We ran r2SCAN+rVV10 on spinel nickel orthogermanate and found that its volume is 9.8 Å³ per atom.
When orthorhombic carborundum (SiC) (space group Cmmm) is calculated with DFT (LDA), the volume is 14.2 Å³ per atom. When SiC (27-layer polytype, R3m) is measured, the volume is 10.34 Å³/atom (diffraction).
When CaI2 (space group P-62m) is calculated with MACE-MPA-0 (machine-learned potential), the volume is 36.2 Å³ per atom.
When InP (space group I4/m) (at 1 GPa) is calculated with DFT (PBEsol), the volume is 20.8 Å³ per atom. In the lab, InP (F-43m) at ambient pressure shows a volume of 25.03 Å³/atom (diffraction).
We ran MACE-MPA-0 (machine-learned potential) on tetragonal CaTaO3 (space group P4/mbm) and found that its volume is 12.7 Å³ per atom.
We ran DFT (r2SCAN) on D019 MoIr3 and found that its volume is 14.4 Å³ per atom. In the lab, MoIr3 (P63/mmc) shows a volume of 14.29 Å³/atom (diffraction).
When B2 ZrRu is calculated with SevenNet-0 (machine-learned potential), the volume is 17.7 Å³ per atom. As measured, it has a volume of 17.21 Å³/atom (diffraction).
When tetragonal Ti8Mo2NiPt (space group I4/mmm) (+1.5% biaxial strain in the (100) plane) is calculated with DFT (r2SCAN), the volume is 15.9 Å³ per atom.
We ran optB88-vdW on half-Heusler LiInGe and found that its volume is 22.1 Å³ per atom.
We ran PET-OMat-S (machine-learned potential) on LiCa2La3Co3Cu3 (space group C2) and found that its volume is 21.7 Å³ per atom.
We ran PBEsol+D3(BJ) on hexagonal CaZnPb (space group P63mc) (at 0.5 GPa) and found that its volume is 22.5 Å³ per atom.
We ran DFT (r2SCAN) on tetragonal copper cadmium germanium selenide (+0.8% uniaxial strain along [100]) and found that its volume is 23.1 Å³ per atom.
When triclinic AlSeH (space group P1) is calculated with MACE-MPA-0+D3(BJ) (machine-learned potential), the volume is 20.0 Å³ per atom.
We ran hybrid DFT (HSE06) on rhombohedral Sc2ZnHfO6 (space group R3) and found that its volume is 11.7 Å³ per atom.
We ran DFT (PBEsol) on orthorhombic Mg2Ir3Zn3 (space group Amm2) and found that its volume is 14.7 Å³ per atom.
We ran LAK on orthorhombic ScAl2N3 (space group Immm) and found that its volume is 9.5 Å³ per atom.
We ran DFT (PBEsol) on orthorhombic Ca2RhCuGa (space group Imm2) (at 2 GPa) and found that its volume is 19.4 Å³ per atom.
When rhombohedral Ba2AgSi (space group R3m) is calculated with r2SCAN+SOC, the volume is 41.4 Å³ per atom.
When monoclinic Ti4MoWAl6 (space group C2/m) (-0.8% uniaxial strain along [010]) is calculated with DFT (r2SCAN), the volume is 15.6 Å³ per atom.
We ran DFT (r2SCAN) on Ti3RhAl3Sn2 (space group P-62m) and found that its volume is 17.7 Å³ per atom.
We ran GAM on trigonal TaVCN (space group P-3m1) and found that its volume is 10.1 Å³ per atom.
We ran SevenNet-l3i5 (machine-learned potential) on monoclinic K3RbAu2P2 (space group Pm) and found that its volume is 30.1 Å³ per atom.
When orthorhombic Ti3W5 (space group Pmm2) is calculated with hybrid DFT (HSE06), the volume is 16.1 Å³ per atom.
When monoclinic Ba4RhAsBrCl (space group P2/m) (-1% uniaxial strain along [010]) is calculated with DFT (r2SCAN), the volume is 35.8 Å³ per atom.